Q: What does r²SCAN+U give for Y4CuFe3O12 (P-1)?
A: The maximum local magnetic moment is 3.93 μ_B, the saturation magnetization is 0.16 T and the energy gain of the FM state over the most stable alternative spin configuration is -96 meV per magnetic atom.

Q: What does r2SCAN give for Fe2TiS4 (C2/m)?
A: The maximum local magnetic moment is 3.40 μ_B, the saturation magnetization is 0.00 T and the energy gain of the FM state over the most stable alternative spin configuration is -71 meV per magnetic atom.

Q: What does r2SCAN give for SrTiF5 (C2/c) (remark: the magnetic order is undecided)?
A: The maximum local magnetic moment is 0.69 μ_B, the saturation magnetization is 0.00 T and the energy gain of the FM state over the most stable alternative spin configuration is 0.0 meV per magnetic atom.

Task: estimate the r²SCAN+U result for SrCrO2 (Amm2).
Answer: maximum local magnetic moment 2.85 μ_B, saturation magnetization 0.00 T and energy gain of the FM state over the most stable alternative spin configuration -243 meV per magnetic atom

Task: estimate the r²SCAN+U result for LiFeAsO4 (Pc) (remark: the magnetic order is undecided).
Answer: maximum local magnetic moment 3.37 μ_B, saturation magnetization 0.00 T and energy gain of the FM state over the most stable alternative spin configuration -0.5 meV per magnetic atom

Task: estimate the r²SCAN+rVV10 result for Cu2V3Cl8 (R-3m).
Answer: maximum local magnetic moment 2.44 μ_B, saturation magnetization 0.00 T and energy gain of the FM state over the most stable alternative spin configuration -27 meV per magnetic atom

Task: estimate the r2SCAN result for LiMg6NiO8 (P4/mmm).
Answer: maximum local magnetic moment 0.76 μ_B, saturation magnetization 0.00 T, unsigned degree of spin polarisation at E_F 0.0 % and energy gain of the FM state over the most stable alternative spin configuration -33 meV per magnetic atom

Task: estimate the PBE result for FeIrGe (F-43m).
Answer: maximum local magnetic moment 2.84 μ_B, saturation magnetization 0.71 T, unsigned degree of spin polarisation at E_F 82 % and energy gain of the FM state over the most stable alternative spin configuration 128 meV per magnetic atom

Task: estimate the PBE result for CuFeS2 (I-42d).
Answer: maximum local magnetic moment 2.94 μ_B, saturation magnetization 0.00 T, unsigned degree of spin polarisation at E_F 0.0 % and energy gain of the FM state over the most stable alternative spin configuration -400 meV per magnetic atom
In the lab, it shows an ordered moment of 3.57 μB (for Fe, at 4.2 K, by neutron diffraction, on a powdered natural specimen).

Task: estimate the r²SCAN+rVV10 result for NiHf2Te2 (I4/mmm).
Answer: maximum local magnetic moment 0.56 μ_B, saturation magnetization 0.00 T, unsigned degree of spin polarisation at E_F 0.0 % and energy gain of the FM state over the most stable alternative spin configuration -5 meV per magnetic atom

Task: estimate the r2SCAN result for CuMn2F6 (C2/m).
Answer: maximum local magnetic moment 4.11 μ_B and saturation magnetization 0.96 T

Task: estimate the r2SCAN result for MnFeCo4Ge2 (P4/mmm).
Answer: maximum local magnetic moment 3.31 μ_B, saturation magnetization 1.39 T, unsigned degree of spin polarisation at E_F 100 % and energy gain of the FM state over the most stable alternative spin configuration 118 meV per magnetic atom

Task: estimate the r2SCAN result for CuU2AsN2 (P63/mmc) (remark: the magnetic order is undecided).
Answer: maximum local magnetic moment 1.60 μ_B, saturation magnetization 0.47 T, unsigned degree of spin polarisation at E_F 87 % and energy gain of the FM state over the most stable alternative spin configuration 3 meV per magnetic atom

Q: What does r2SCAN give for Rb2FeTe2 (Ibam)?
A: The maximum local magnetic moment is 3.40 μ_B, the saturation magnetization is 0.00 T and the energy gain of the FM state over the most stable alternative spin configuration is -2 meV per magnetic atom.

Task: estimate the r²SCAN+rVV10 result for SrCaSb (Pnma).
Answer: maximum local magnetic moment 0.20 μ_B, saturation magnetization 0.12 T, unsigned degree of spin polarisation at E_F 97 % and energy gain of the FM state over the most stable alternative spin configuration 5 meV per magnetic atom

Task: estimate the r2SCAN result for Bi2CoCrO6 (R3).
Answer: maximum local magnetic moment 2.37 μ_B, saturation magnetization 0.30 T and energy gain of the FM state over the most stable alternative spin configuration 28 meV per magnetic atom